Computed values

When ZrPtGe in F-43m (at 12 GPa) is calculated with GW (G0W0 from PBEsol), the calculated band gap is 1.65 eV. When AlCaSiH in P3m1, #156 is calculated with PBEsol, the shear modulus (Hill average) is 40.89 GPa, the Young's modulus (Hill average) is 98.80 GPa, the elastic constant C11 is 157.2 GPa, the elastic constant C12 is 52.31 GPa, the elastic constant C13 is 28.18 GPa and the elastic constant C33 is 54.44 GPa. When ZnMgSSe in P3m1, #156 (at p = 6 GPa) is calculated with PBEsol, the lowest optical phonon at the zone centre (negative if imaginary) is 40.10 cm⁻¹, the mean lattice thermal conductivity at 300 K is 6.240 W/(m K), the lattice thermal conductivity across the c axis at 300 K is 6.672 W/(m K), the lattice thermal conductivity along the c axis at 300 K is 5.377 W/(m K) and the mean lattice thermal conductivity at 300 K with a single isotope of each element is 6.443 W/(m K). We ran vdW-DF2 on scandium indium tin carbide (Sc$_6$InSnC$_2$) in Fm$\bar{3}$m, #225 and found that its volume is 19.7 Å³/atom. We ran PBEsol on the Na-Hg compound NaHg$_2$ in Fd$\bar{3}$m, #227 and found that its bulk modulus is 32 GPa. When CdBeSSe in P3m1 is calculated with PBEsol, the density is 4.675 g/cm³, the mean distance to the nearest neighbour is 2.233 Å, the lattice constant a is 3.842 Å, the lattice constant c is 6.458 Å and the mean distance from the Be site to its 4 nearest neighbours is 2.258 Å. In the lab, SrF2 (Fm-3m) shows a highest zone-centre phonon of 383 cm⁻¹ (fluorite, 300 K). We ran PET-OMat-S (machine-learned potential) on cubic SrF$_2$ in Fm$\bar{3}$m, #225 (remark: without LO-TO splitting) and found that its highest zone-center phonon frequency is 271 cm-1. In experiments on AlP (F-43m), the zone-centre TO phonon is 439.4 cm⁻¹ (zincblende, single crystal). We ran PET-OMAD-S (machine-learned potential) on zinc-blende AlP (remark: without LO-TO splitting) and found that its highest zone-center phonon frequency is 432 cm-1. Experiment gives NbN (P-6m2) at ambient pressure a volume of 10.44 Å³/atom (diffraction). We ran PBE on WC-type NbN in P$\bar{6}$m2, #187 (at p = 3 GPa) and found that its volume is 10.9 Å³/atom. In experiments on Ag2O (P-3m1), a = 3.072, c = 4.941 Å (CdI2 type (C6), high-pressure phase). In experiments on Ag2O (cubic, Pn-3m), the density is 7.2 g/cm³ (298 K). When hexagonal Ag2O in P-3m1 is calculated with PBEsol, the density is 9.364 g/cm³, the mean distance to the nearest neighbour is 2.296 Å, the lattice constant a is 3.089 Å, the lattice constant c is 4.974 Å and the mean distance from the Ag site to its 3 nearest neighbours is 2.296 Å. Measurements on unstrained AlSb (F-43m) find a volume of 28.86 Å³/atom (diffraction). We ran PBE on zinc-blende AlSb (+1.5% [001] uniaxial strain) and found that its volume is 30.6 Å³/atom. When Al$_2$InPAs$_2$ in P3m1, #156 (-1.5% [1$\bar{1}$00] uniaxial strain) is calculated with GFN1-xTB (tight binding), the energy relative to the unstrained cell is 0.896 meV/atom and the uniaxial stress, positive in tension is -0.778 GPa. When Sr2NH in R-3m (-1.2% uniaxial strain along [11-20]) is calculated with vdW-DF-cx, the energy relative to the unstrained cell is 0.888 meV/atom and the uniaxial stress, positive in tension is -1.223 GPa. When KTaO3 (Pm-3m) at ambient pressure is measured, the thermal conductivity is 13.1 W/(m K) (300 K). When potassium tantalum oxide (KTaO$_3$) in Pm$\bar{3}$m, #221 (at p = 5 GPa) is calculated with PBEsol (remark: doubtful), the mean lattice thermal conductivity at 300 K is 18.00 W/(m K) and the mean lattice thermal conductivity at 300 K with a single isotope of each element is 18.12 W/(m K). When gallium scandium indium nitride (GaScInN$_3$) in I4mm, #107 is calculated with PBE (remark: doubtful), the hole mass (harmonic mean over directions) is 0.598 m_e. Experiment gives CdF2 (Fm-3m) at ambient pressure a smallest direct gap of 8.7 eV. When fluorite CdF2 in Fm-3m (at 5 GPa) is calculated with GW (G0W0 from PBE), the calculated smallest direct gap is 6.508 eV. We ran PET-MAD-S 1.6 (machine-learned potential) on TiNb2CN2 in I4/mmm and found that its bulk modulus is 245 GPa. Experimentally, ScSb (Fm-3m) has a volume of 25.14 Å³/atom (diffraction). We ran PET-OMAD-S (machine-learned potential) on rock-salt ScSb and found that its volume is 24.4 Å³/atom. Measurements on unstrained GaAs (F-43m) find a volume of 22.59 Å³/atom (diffraction). We ran PBE+D4 on zinc-blende GaAs (-4.5% (001) biaxial strain) and found that its volume is 21.6 Å³/atom. We ran PET-OMat-S (machine-learned potential) on the Ni-Ag-Rh compound NiAgRh$_2$ in I4/mmm, #139 (remark: without LO-TO splitting) and found that its highest zone-center phonon frequency is 232 cm-1. When vacancy-ordered double perovskite SnCs$_2$Br$_6$ is calculated with optB88-vdW, the volume is 35.8 Å³/atom. When HfO2 (monoclinic, P21/c) is measured, the highest zone-centre phonon is 774 cm⁻¹ (highest Raman-active mode, Raman spectroscopy). We ran PBEsol on hafnium oxide (HfO$_2$) in P3$_2$21, #154 (remark: doubtful; without LO-TO splitting) and found that its highest zone-center phonon frequency is 953 cm-1. We ran r2SCAN on sodium telluride (Na$_2$Te) in Fm$\bar{3}$m, #225 and found that its hole mass (harmonic mean over directions) is 0.730 m_e. When O3-NaScO2 in R-3m (at 4 GPa) is calculated with GW (G0W0 from PBEsol), the calculated smallest direct gap is 7.269 eV.